Computed values

At the DFT-r2SCAN level, the neutral Zn vacancy (V_Zn) (site 2 of 3) in Ga₃Zn₄Sr₂Ge [C222] (30-atom cell, chemical potentials of the pure elements) shows a ΔEf of 1.3 eV.

At the DFT-HSE06 level, AISe [Fdd2] shows a mean atomic volume of 28 Å^3/atom. In experiments on AgInSe2 (I-42d), the volume is 27.27 Å³/atom (diffraction).

At the DFT-r2SCAN level, In₂La₃Ba [Pmc2₁] shows an a-axis lattice constant of 5.668 angstrom, a unit-cell edge length b of 10.09 angstrom and a lattice parameter c of 7.310 angstrom.

According to DFT-r2SCAN, a neutral native Na interstitial (Naᵢ) in Na₅H₄F [R3̄m] (30-atom simulation cell) has a theoretical occupied-unoccupied gap of 0.000 eV.

At the DFT-PBEsol level, NiCu₃Te₃Se [R3m] shows a polycrystalline longitudinal sound velocity of 2.605 km s⁻¹, a transverse sound velocity vt of the polycrystalline aggregate of 1.308 km s⁻¹ and an elastic Debye temperature θD of 157.1 K.

According to DFT-r2SCAN, GaRh₄Ir₂Mo [P4/mmm] has a single-crystal elastic constant C33 of 457.8 GPa, a single-crystal elastic constant C44 of 200.1 GPa, a mixing enthalpy with respect to P4/mmm MoRh₆Ga and P4/mmm MoIr₆Ga of 2.528 meV/atom, a νH of 0.284, a polycrystalline longitudinal sound velocity of 5.801 km s⁻¹ and a transverse sound velocity vt of the polycrystalline aggregate of 3.188 km s⁻¹.

According to DFT-HSE06, a Co atom occupying a Ta lattice site (Co_Ta) (site 1 of 2) in β-bismuth orthotantalate (1 in every 4 substituted) has an a-axis lattice constant of 5.497 angstrom, a unit-cell edge length b of 7.615 angstrom, a lattice parameter c of 7.691 angstrom, a mean distance between the dopant and its 6 nearest neighbours of 1.867 angstrom and a volumetric strain based on volume per atom of -4.480 %.

At the SOGGA level, Ni₆ZrGe₆ [P3̄1m] shows a density of states N(E) averaged over approximately EF ± 0.4 eV of 0.627 states/eV per atom.